Calculations on MoRe3 (P63/mmc) with r2SCAN yield a formation energy of 0.15 eV per atom.

Calculations on InP8N14 (Pmm2) with HSE06 yield a formation energy of -0.40 eV per atom.

With r2SCAN+U, we obtain for CuZnAsO4 (P31) a formation energy of -1.30 eV per atom.

With r2SCAN+rVV10, we obtain for tin sesquiselenide (Sn2Se3) (Pnma) a formation energy of -0.45 eV per atom.

Calculations on LiAlO2 (Ia-3d) with r2SCAN yield a formation energy of -2.92 eV per atom. In the lab, LiAlO2 (phase not stated) shows a formation enthalpy of -1190 kJ/mol (298 K).

Calculations on GdBiFe2O6 (P21/m) with r2SCAN yield a formation energy of -2.10 eV per atom.

Calculations on Pb3As2 (R-3m) with rev-vdW-DF2 yield a formation energy of 0.04 eV per atom.

With PBEsol, we obtain for MgMo2C3 (P63/mmc) a formation energy of 0.14 eV per atom.

With r2SCAN, we obtain for Rb2PbO3 (C2/m) a formation energy of -1.29 eV per atom.

Calculations on Mg2NbO2F3 (Pnma) with r2SCAN yield a formation energy of -3.28 eV per atom.

With HSE06, we obtain for ZnBe2Te3 (Cmc21) a formation energy of -0.53 eV per atom.

With r2SCAN, we obtain for Ni3Sn4 (C2/m) a formation energy of -0.17 eV per atom. In the lab, it shows a formation enthalpy of -0.2487 eV/atom (solution calorimetry in liquid tin).

With r2SCAN+U, we obtain for Cu3VO6 (Cmc21) a formation energy of -1.23 eV per atom.

With r2SCANh, we obtain for Ga4Al2P4S3 (Cmc21) a formation energy of -0.79 eV per atom.

Calculations on Hf3ZrN4 (Pm-3m) with r2SCAN yield a formation energy of -1.92 eV per atom.

Calculations on CuInSiTe4 (I-4) with r2SCAN yield a formation energy of -0.24 eV per atom.

With r2SCAN+rVV10, we obtain for Bi2Te (P-3m1) a formation energy of -0.15 eV per atom.

Calculations on tin dioxide (SnO2) (C2/m) with r2SCAN yield a formation energy of -1.83 eV per atom. In experiments on SnO2 (tetragonal, P42/mnm), the formation enthalpy is -577.63 kJ/mol (298 K).

Calculations on calcium perrhenate (CaRe2O8) (P-3) with r2SCAN yield a formation energy of -2.17 eV per atom.

Calculations on W2Mn3Si (P63/mmc) with r2SCAN yield a formation energy of -0.14 eV per atom.

Calculations on Li2Cu4TiWTe8 (I-4m2) with r2SCAN yield a formation energy of -0.43 eV per atom.

Calculations on Sr3LaO4 (Pm-3m) with r2SCAN yield a formation energy of -2.94 eV per atom.

Calculations on KTi3Te6 (P-31m) with r2SCAN+rVV10 yield a formation energy of -0.92 eV per atom.

Calculations on wurtzite GaN (P63mc) with r2SCAN yield a formation energy of -0.65 eV per atom. Measurements on it find a formation enthalpy of -130 kJ/mol (a quantity whose measured values have been debated).

Calculations on KZn2ScO4 (R-3m) with r2SCAN yield a formation energy of -2.32 eV per atom.

With optB88-vdW, we obtain for AlSiS3 (Cmc21) a formation energy of -0.89 eV per atom.

Calculations on NH4CuSO3 (R-3) with r2SCAN+U yield a formation energy of -0.85 eV per atom.

Calculations on V5ReN3 (Cm) with r2SCAN yield a formation energy of -0.89 eV per atom.

Calculations on Tl2Cu2SiTe4 (Ibam) with r2SCAN yield a formation energy of -0.19 eV per atom.

Calculations on Fe2F5 (P-1) with r2SCAN+U yield a formation energy of -2.53 eV per atom.

Calculations on SnGeTe2 (Pmc21) with r2SCAN+rVV10 yield a formation energy of -0.13 eV per atom.

With r2SCAN, we obtain for Pd2TiO6 (P21/m) a formation energy of -1.37 eV per atom.